At the r²SCAN+rVV10 level, Ge3(BO3)2 [R-3c] shows a formation energy of -1.66 eV atom⁻¹.
According to r²SCAN+D4, NbI3 [P63/mcm] has a formation energy of -0.60 eV atom⁻¹.
According to r²SCAN+rVV10, Li2Cd2AsI3 [P-4m2] has a formation energy of -0.85 eV atom⁻¹.
According to r2SCAN, the manganese nickel germanide MnNiGe [#216] has a formation energy of -0.25 eV atom⁻¹.
At the r²SCAN+rVV10 level, Sn2Sb2Te3Se2 [#164] shows a formation energy of -0.23 eV atom⁻¹.
According to HSE06+D3, BaK2Ge2Te2O12 [#147] has a formation energy of -1.69 eV atom⁻¹.
At the r2SCAN level, Zr6TcTe2 [P-62m] shows a formation energy of -0.59 eV atom⁻¹.
According to HSE06, CaTiN2 [P4/nmm] has a formation energy of -1.50 eV atom⁻¹.
According to r2SCAN, LiAuF6 (lithium hexafluoroaurate) [#148] has a formation energy of -1.64 eV atom⁻¹.
According to r²SCAN+rVV10, Cs2TiOF4 [P4mm] has a formation energy of -3.40 eV atom⁻¹.
According to r2SCAN, AlH3 (aluminum trihydride) [#221] has a formation energy of -0.04 eV atom⁻¹. In experiments on AlH3 (R-3c), the formation enthalpy is -11.4 kJ/mol (powder, calorimetry).
At the r2SCAN level, HgGa2Te4 (mercury gallium telluride) [#36] shows a formation energy of -0.36 eV atom⁻¹.
According to r²SCAN+rVV10, the lead lanthanum sulfide PbLa2S4 [#62] has a formation energy of -1.93 eV atom⁻¹.
According to r2SCAN, rock-salt zinc monoxide has a formation energy of -1.53 eV atom⁻¹. Experimentally, ZnO (P63mc) has a formation enthalpy of -83.17 kcal/mol, or -1.803 eV/atom (powder, 298 K, inactive, BET 0.5 m2/g).
At the r2SCAN level, the potassium silver oxide KAg3O2 [#46] shows a formation energy of -0.51 eV atom⁻¹.
According to optB88-vdW, LiMgRh intermetallic [#187] has a formation energy of -0.25 eV atom⁻¹.